compound; space group; case; theory; remark; result; experiment
MgTi4N5 (010) surface; Immm, no. 71; 4.2 Å film; r2SCAN; -; density of states within about 0.2 eV of the Fermi energy 0.299 states/eV per atom; -
HfZr5N5; P-1, no. 2; substitutional Mo impurity at the Zr site (Mo_Zr) (site 3 of 3), 1 in 15; r2SCAN; -; ΔE_sub 2.6 eV; -
ScFe4Ga; F-43m, no. 216; substitutional Co impurity at the Fe site (Co_Fe), 1 in 16; PBEsol+DMFT; -; "max. long-lived d moment (PM state) 1.504 Bohr magnetons; maximum short-time (τ = 0) d-shell moment 2.219 Bohr magnetons"; -
A15 Nb3Al; -; substitutional W impurity at the Al site (W_Al), 1 in 8; HSE06; -; ΔE_sub 0.2 eV; -
Ba2ZnO3; C2/c, no. 15; -; PBEsol; -; volume per atom 17 A^3/atom; volume = 17.36 Å³/atom (diffraction)
Zr3SiN; Cmcm; (100) surface, 5.1 Å film; LDA; -; work function 3.6 eV; -
La9Ga4 (101) surface; I4/m, no. 87; 14.0 Å film; r2SCAN; -; density of states within about 0.2 eV of the Fermi energy 1.058 states/eV per atom; -
VMo4GeSi2; C2/c; Al substituting for Ge, 1 in 4; BEEF-vdW; -; density of states within about 0.4 eV of the Fermi energy 0.622 states/eV per atom; -
V3Mo2Sn; Cmmm, no. 65; -; SCAN; -; computed bandgap 0.0 eV; -
Hf6Fe5Ni (001) surface; Immm, no. 71; 19.8 Å film; HISS; doubtful: it includes the strain energy of another functional's geometry; specific surface energy 3.0 J/m2; -
ordered Mg0.75Cd0.25Se; P-43m, no. 215; -; r2SCAN+rVV10; -; "computed widest gap in the density of states around E_F 2.551 eV; computed energy of the lowest unoccupied state relative to the highest occupied state 2.551 eV"; -
Na2LaSbTe4; P2/m, no. 10; -; r2SCAN; -; computed bandgap 1.1 eV; -
Pt7Sn3; C2/m; -; r2SCAN; -; "a-axis lattice constant 15.63 Å; lattice constant b 3.940 Å; unit-cell edge length c 5.579 Å; crystallographic density D_x 16.89 g/cc; mean nearest-neighbor separation 2.737 Å; β (conventional cell) 99.87 deg"; -
Pd6BiO8; Fm-3m, no. 225; neutral Pd vacancy (V_Pd), 30-atom cell, from the pure elements; r2SCAN; -; formation enthalpy 1.2 eV; -
MgBe2Se3; Cc; (010) surface, 11.5 Å film; r2SCAN; -; specific surface energy 0.5 J/m2; -
CaZrP2; R-3m, no. 166; substitutional Sc impurity at the Zr site (Sc_Zr), 1 in 7; v2-sregTM; -; density of states within about 0.4 eV of the Fermi energy 0.196 states/eV per atom; -
braggite PdPt3S4; -; substitutional P impurity at the S site (P_S), 1 in 16; r2SCAN; -; "a-axis lattice constant 6.437 Å; unit-cell edge length c 6.644 Å; average distance from the impurity site to the 4 nearest atoms 2.308 Å; atomic volume change ΔΩ/Ω_0 0.249 %"; -
V8CdIr7; I4mm, no. 107; middle pair; HSE06; -; density of states within about 0.4 eV of the Fermi energy 0.649 states/eV per atom; -
Ag6ZnGa5; C2/m; neutral Ga-on-Ag antisite (site 2 of 2), 36-atom cell, from the pure elements; SOGGA; doubtful: it includes the strain energy of another functional's geometry; formation enthalpy 0.1 eV; -
NaLuSe2 (11-20) surface; R-3m, no. 166; 6.0 Å film; r2SCAN+SOC; -; conduction band minimum below the vacuum level 2.8 eV; -
Ta2NbRu3; P4/mmm; (110) surface, 6.4 Å film; r2SCAN; -; specific surface energy 2.5 J/m2; -
In6TeS3Se2; Cm, no. 8; -; rev-vdW-DF2; -; effective mass of electrons 0.08 m0; -
B3Si; Imma; Se substituting for Si (site 1 of 2), 1 in 16; r2SCAN+D3(BJ); -; ΔE_sub 0.4 eV; -
BaSr2CaSe4; P2/m, no. 10; substitutional Sb impurity at the Se site (Sb_Se) (next to 2 Ba, 1 Ca and 3 Sr), 1 in 16; N12; doubtful: it includes the strain energy of another functional's geometry; ΔE_sub 3.5 eV; -
ordered W1.5Mo0.5Cr; P4/mmm, no. 123; -; PBEsol; -; lowest optical phonon frequency at Γ (imaginary shown as negative) 91.80 cm⁻¹; -
VCrFeSi (110) surface; F-43m, no. 216; 6.0 Å film; r2SCAN; doubtful; net spin moment 0.8 μB/atom; -
Zr2RuPd; P4/mmm; Co substituting for Ru, 1 in 8; r2SCAN+rVV10; -; "density of states within about 0.4 eV of the Fermi energy 0.789 states/eV per atom; spin polarization near E_F 1.17 %; net spin magnetisation per cell 1.418 Bohr magnetons; largest single-site spin moment (m_max) 1.677 Bohr magnetons"; -
Ag2HgSiSSe3; Cm; Te substituting for S, 1 in 4; r2SCAN; -; "lattice constant b 8.258 Å; unit-cell edge length c 7.253 Å; average distance from the dopant site to its nearest neighbor 2.506 Å; atomic volume change ΔΩ/Ω_0 2.592 %"; -
Nb4Ga2BC; P-31m; -; r2SCAN; -; volume per atom 15 A^3/atom; -
Sc4P2SeS; C2/c; -; PBEsol; -; "density of states within about 0.4 eV of the Fermi energy 0.359 states/eV per atom; excess enthalpy over a mechanical mixture of Pmmn Sc2PSe and Pmmn Sc2PS 2.799 meV/atom"; -
La2AgGa10; C2/m, no. 12; substitutional In impurity at the Ga site (In_Ga) (site 1 of 4), 1 in 40; r2SCAN+D3(BJ)-ATM; -; density of states within about 0.4 eV of the Fermi energy 0.279 states/eV per atom; -
NaLi2LaP2; P-3m1, no. 164; -; r2SCAN+SOC; -; computed bandgap 1.0 eV; -